Computed values

Within PBEsol, body-centered cubic metallic silver is found to have a V/N of 16.7 Å³/atom. In experiments on Ag (Fm-3m), the volume is 16.87 Å³/atom (diffraction).